Computed values

formula, space group, system, theory, remark, result, expt.
Yb3Si5, P31m, "In_Si center (3-fold site), site fraction 1/15", r²SCAN, doubtful, unit-cell edge length a 6.549 Å; lattice parameter c 4.252 Å; avg. dopant–NN distance (3 neighbors) 2.709 Å; change in cell volume per atom 0.044 %, -
Ba2Ag5BiS6, C2/m, "P substituting for S (next to 1 Ag, 3 Ba and 2 Bi), 1 in 18", r²SCAN, -, unit-cell edge length a 13.94 Å; unit-cell edge length b 4.249 Å; lattice parameter c 11.30 Å; avg. dopant–NN distance (6 neighbors) 2.978 Å; change in cell volume per atom 0.488 %, -
zincblende cadmium selenide, F-43m, -, r²SCAN, -, unit-cell edge length a 6.133 Å, a = 6.05 Å (β (cubic))
aluminum (Al), P31m, "Pb_Al center (site 1 of 4), site fraction 1/54", GGA-PBEsol, -, unit-cell edge length a 7.808 Å; lattice parameter c 2.877 Å; avg. dopant–NN distance (11 neighbors) 2.961 Å; change in cell volume per atom 1.907 %, -
L12 InNi3, -, -, r²SCAN, -, unit-cell edge length a 3.703 Å, a = 3.75 Å (powder)
IrRuLaAs2, I-4m2, -, r²SCAN, -, unit-cell edge length a 4.098 Å; lattice parameter c 11.60 Å; ρ 9.924 g/cm3; avg. NN distance r_NN 2.609 Å; average distance from As to its 4 nearest neighbors 2.435 Å, -
ordered HfSTe0.5Se0.5, Imm2, -, r²SCAN, -, unit-cell edge length a 7.602 Å; unit-cell edge length b 7.746 Å; lattice parameter c 10.68 Å; ρ 6.630 g/cm3; avg. NN distance r_NN 2.620 Å; average distance from Hf to its 6 nearest neighbors 2.664 Å, -
IrBaGe3, I4mm, "Sb_Ge center (4-fold site), site fraction 1/15", r²SCAN, -, unit-cell edge length a 4.584 Å; lattice parameter c 10.30 Å; avg. dopant–NN distance (4 neighbors) 2.750 Å; change in cell volume per atom 1.640 %, -
Mg2ZnO3, Ama2, -, HSE, -, unit-cell edge length a 5.591 Å; unit-cell edge length b 7.901 Å; lattice parameter c 7.869 Å; ρ 3.095 g/cm3; avg. NN distance r_NN 1.967 Å; minimum atomic pair distance r_min 1.961 Å, -
fcc copper, -, -, r²SCAN, -, unit-cell edge length a 3.575 Å, "a = 3.615 Å (polycrystal, electropolished, commercial-purity copper M1, X-ray diffraction)"
Al4In2N3P3, Cm, "Se_P center (next to 2 Al and 2 In), doped with 16.7% selenium", r²SCAN, -, unit-cell edge length a 18.57 Å; unit-cell edge length b 3.544 Å; lattice parameter c 6.131 Å; avg. dopant–NN distance (4 neighbors) 2.482 Å; change in cell volume per atom 1.510 %, -
ScGeTe, P4/nmm, -, r²SCAN, -, unit-cell edge length a 3.865 Å; lattice parameter c 8.943 Å; ρ 6.096 g/cm3; avg. NN distance r_NN 2.858 Å; minimum atomic pair distance r_min 2.733 Å, -
GaRuZrSc, P4mm, -, r²SCAN, -, unit-cell edge length a 3.275 Å; lattice parameter c 6.628 Å; ρ 7.169 g/cm3; avg. NN distance r_NN 2.818 Å; minimum atomic pair distance r_min 2.797 Å, -
AgPt5, Pm, -, r²SCAN, -, unit-cell edge length a 2.741 Å; unit-cell edge length b 4.713 Å; lattice parameter c 7.393 Å; ρ 19.16 g/cm3; avg. NN distance r_NN 2.741 Å; average distance from Ag to its 12 nearest neighbors 2.817 Å, -
Ge13Si, R3, -, r²SCAN, -, unit-cell edge length a 10.58 Å; lattice parameter c 9.793 Å, -
HfBa2Te4, P21/m, "substitutional vanadium impurity at the hafnium site, site fraction 1/4", r²SCAN, -, unit-cell edge length a 7.840 Å; avg. dopant–NN distance (4 neighbors) 2.558 Å, -